First-principles data

Q: What does PET-MAD-S 1.6 (machine-learned potential) give for PbSnSTe [P4/mmm]?
A: The enthalpy of formation is -0.38 eV atom⁻¹.

Q: What does AM05 give for Al4 As1 P3 [Amm2] (remark: doubtful: it includes the strain energy of another functional's geometry)?
A: The enthalpy of formation is -0.50 eV atom⁻¹.

Task: estimate the PBE+D2 result for Ag1 Co2 Pd1 [P-6m2] (superlattice period 1 + 1).
Answer: enthalpy of formation 0.30 eV atom⁻¹

Q: What does SevenNet-0 (machine-learned potential) give for Br1 In2 P1 [Pmn2_1] (remark: doubtful: it relaxed to a cell whose proportions differ from the given one's by over 8%)?
A: The enthalpy of formation is -0.30 eV atom⁻¹.

Q: What does PET-OMat-S (machine-learned potential) give for Cd2 Se1 Te3 Zn2 [Pmm2]?
A: The enthalpy of formation is -0.50 eV atom⁻¹.

Task: estimate the DFT (LDA) result for SnSiGe2 [P-4m2] (remark: doubtful: it includes the strain energy of another functional's geometry).
Answer: enthalpy of formation 0.09 eV atom⁻¹

Q: What does PET-OMAD-S (machine-learned potential) give for Al1 As1 Ga1 Sb1 [Pm] (superlattice period 2 + 2)?
A: The enthalpy of formation is -0.21 eV atom⁻¹.

Q: What does AM05 give for B2 Fe1 Ni1 [Pmn2_1] (remark: doubtful: it includes the strain energy of another functional's geometry)?
A: The enthalpy of formation is -0.42 eV atom⁻¹.

Q: What does PBEsol+D3 give for Hg1 S1 Se1 Zn1 [P3m1] (superlattice period 3 + 3)?
A: The enthalpy of formation is -0.42 eV atom⁻¹.

Task: estimate the DFT-PBEsol result for Ge1 K2 Sb2 Sn1 [P3m1] (superlattice period 1 + 1).
Answer: enthalpy of formation -0.28 eV atom⁻¹

Q: What does PET-OMat-S (machine-learned potential) give for NbCr2RuC2 [P4mm]?
A: The enthalpy of formation is 0.09 eV atom⁻¹.

Q: What does SevenNet-l3i5 (machine-learned potential) give for Pb2SSe [P4/nmm]?
A: The enthalpy of formation is -0.55 eV atom⁻¹.

Task: estimate the DFT-PBE result for Bi1 Pd1 Pt1 Sn1 [P-6m2] (superlattice period 2 + 2).
Answer: enthalpy of formation -0.39 eV atom⁻¹

Q: What does vdW-DF-cx give for Ba1 Hf1 O6 Pb1 Sn1 [P4mm] (superlattice period 1 + 1) (remark: doubtful: it includes the strain energy of another functional's geometry)?
A: The enthalpy of formation is -2.56 eV atom⁻¹.

Task: estimate the MACE-MPA-0+D3(BJ) (machine-learned potential) result for C4 Hf1 Si2 Ti1 [P3m1] (superlattice period 2 + 2).
Answer: enthalpy of formation 0.01 eV atom⁻¹

Task: estimate the MACE-MPA-0 (machine-learned potential) result for TiWAl4 [F-43m].
Answer: enthalpy of formation -0.11 eV atom⁻¹

Q: What does MACE-MPA-0 (machine-learned potential) give for tetragonal potassium niobate?
A: The enthalpy of formation is -2.60 eV atom⁻¹.
Experimentally, KNbO3 (orthorhombic perovskite, Amm2) has a formation enthalpy of -1336 kJ/mol (powder, 298 K, oxide melt solution calorimetry with thermochemical cycle).

Task: estimate the DFT (LDA) result for HfTiCN [P3m1] (1 + 1 superlattice).
Answer: enthalpy of formation -1.39 eV atom⁻¹

Q: What does DFT-PBE give for InAlO3 [R3c]?
A: The enthalpy of formation is -2.23 eV atom⁻¹.

Q: What does DFT-PBE give for O6 Si1 Sn1 Zn2 [R3] (remark: doubtful: it includes the strain energy of another functional's geometry)?
A: The enthalpy of formation is -1.72 eV atom⁻¹.

Q: What does SevenNet-l3i5 (machine-learned potential) give for cubic CsPbF3 [Pm-3m]?
A: The enthalpy of formation is -2.57 eV atom⁻¹.

Q: What does DFT (LDA) give for Al2AsP [P4/mmm] (1 + 1 superlattice)?
A: The enthalpy of formation is -0.31 eV atom⁻¹.

Q: What does SevenNet-l3i5 (machine-learned potential) give for Co6 Ni1 Pd1 [Pmm2] (superlattice period 1 + 1)?
A: The enthalpy of formation is 0.04 eV atom⁻¹.

Q: What does optB86b-vdW give for Cd1 S1 Se1 Te2 Zn3 [P3m1] (superlattice period 3 + 3)?
A: The enthalpy of formation is -0.49 eV atom⁻¹.

Q: What does PET-OMat-S (machine-learned potential) give for TaMoN2 [P-6m2]?
A: The enthalpy of formation is -0.77 eV atom⁻¹.

Task: estimate the DFT-r2SCAN result for C6 Hf1 Nb2 Ta2 Ti1 [P3m1] (superlattice period 1 + 1).
Answer: enthalpy of formation -0.87 eV atom⁻¹

Q: What does DFT-PBEsol give for Al1 Ga1 O1 Si1 [P3m1]?
A: The enthalpy of formation is -0.50 eV atom⁻¹.

Task: estimate the DFT-PBEsol result for calcite-type iron carbonate.
Answer: enthalpy of formation -1.21 eV atom⁻¹
When it is measured, the formation enthalpy is -741 kJ/mol, or -1.54 eV/atom (298 K).

Q: What does DFT-r2SCAN give for Ge1 Pt2 Si1 [Pmc2_1] (remark: doubtful: it includes the strain energy of another functional's geometry)?
A: The enthalpy of formation is -0.57 eV atom⁻¹.

Q: What does PET-OMat-S (machine-learned potential) give for D022 TaGa3?
A: The enthalpy of formation is -0.16 eV atom⁻¹.

Task: estimate the SevenNet-0 (machine-learned potential) result for Co2 Ge1 Ni2 Si3 [Pm].
Answer: enthalpy of formation -0.48 eV atom⁻¹

Task: estimate the DFT-r2SCAN result for Hf1 O1 S1 Zr1 [P3m1] (superlattice period 1 + 1).
Answer: enthalpy of formation -2.06 eV atom⁻¹